Computed values

CuAu3 (#221) by r2SCAN meta-GGA -> atomic volume 16 Å³/atom; vs measured: volume 17.07 Å³/atom (diffraction)
V3O7 (trivanadium heptaoxide) (#12) by r2SCAN meta-GGA -> atomic volume 13 Å³/atom
LaPt2Si (#63) by r2SCAN meta-GGA -> atomic volume 20 Å³/atom
VRhPt (#63) by r2SCAN meta-GGA -> atomic volume 14 Å³/atom